DFT results

When Mn4Sb3As [P-6m2] is calculated with r2SCAN, the theoretical density is 6.63 g/cm3, the decomposition energy (negative if stable) is 29 meV atom⁻¹, the cohesive energy is 3.19 eV/atom and the DOS(E_F) is 0.42 per eV per atom.
We ran PBE on LiTi2S4 [Fd-3m] and found that its bulk modulus B_0 is 63 GPa.
We ran the learned potential PET-MAD, at its own relaxed structure and not DFT's on the cesium calcium niobium oxide CsCaNbO₄ [I4̄] and found that its equilibrium volume predicted by a machine-learned interatomic potential is 25.34 A^3/atom, its MLIP formation energy (MLIP-relaxed structures) is -2.815 eV/atom and its machine-learned force field energy above the hull of competing phases at MLFF-optimised geometries is 92 meV atom⁻¹.
We ran HSE06 on Cu2SiSe3 [Cmc21] and found that its magnetic moment is 0.0 μB per atom.
When intermetallic CoIn₂ [Fddd] is calculated with r2SCAN (remark: the magnetic order is undecided), the largest local moment is 1.52 μ_B, the spontaneous magnetization is 0.00 T, the magnitude of the spin polarisation P at the Fermi energy is 0.0 % and the lowest energy among non-FM spin configurations, referenced to FM is -9 meV per magnetic atom.
We ran r2SCAN on ilmenite-type MnNiO₃ and found that its cell volume per atom is 9 A^3/atom.
When the lithium nickel fluoride LiNiF₄ [C2] is calculated with r²SCAN+U, the cell volume per atom is 10 A^3/atom.
We ran r²SCAN linear response, Monte Carlo on intermetallic LiFe₄Al₈ [I4/mmm] (transition: Curie) and found that its Curie temperature from linear response is 461 K.
When MnCo [Pm-3m] is calculated with PBE, the cell volume per atom is 12 A^3/atom.
When rubidium metatitanate (Rb₂TiO₃) [Cmcm] is calculated with r2SCAN, the magnetic moment is 0.0 μB per atom.
When the lanthanum actinium fluoride LaAcF₆ [Pmmn] is calculated with r²SCAN+rVV10, the formation enthalpy is -4.6 eV/atom.
We ran r2SCAN on calcite (calcium carbonate) and found that its cell volume per atom is 12 A^3/atom. Experiment gives CaCO3 (R-3c) a volume of 12.27 Å³/atom (diffraction).
When Sr3Fe4O8Cl2 [R-3] is calculated with PBE, the magnetic moment is 0.0 μB per atom.
We ran r²SCAN+U on Li2CoFe3O6 [C2] and found that its formation enthalpy is -1.7 eV/atom.
When the calcium cobalt oxide Ca₃Co₅O₁₀ [P1̄] is calculated with r²SCANh, the r2SCANh band gap is 2.39 eV.
We ran vdW-DF-cx on lanthanum diiodide (LaI₂) [P3̄m1] and found that its theoretical density is 5.68 g/cm3, its decomposition energy (negative if stable) is 79 meV atom⁻¹ and its DOS(E_F) is 0.77 per eV per atom.
We ran r²SCAN+rVV10 on the bismuth gold iodide BiAu₃I₆ [P312] and found that its magnetic moment is 0.0 μB per atom.
When FHfN [P6₃/mmc] is calculated with r2SCAN, the magnetic moment is 0.0 μB per atom.
We ran r2SCAN on MgRuGa2 [Fm-3m] (no spin) and found that its cell volume per atom is 15 A^3/atom.
We ran r2SCAN on Sc3Ni2AgAl3 [P-62m] and found that its shear modulus is 51 GPa and its Young's modulus E is 132 GPa.
We ran PBEsol on intermetallic Ba₃Hg₂Cd₆Zn₄ [I4/mmm] and found that its cell volume per atom is 25 A^3/atom.
We ran r²SCAN+rVV10 on Bi₂PbS₃Te [R3̄m] and found that its formation enthalpy is -0.5 eV/atom.
We ran r2SCAN on NaScSnF6 [C2/c] and found that its magnetic moment is 0.0 μB per atom.
We ran r2SCAN on Ba2SrMoO6 [Fm-3m] and found that its cell volume per atom is 16 A^3/atom.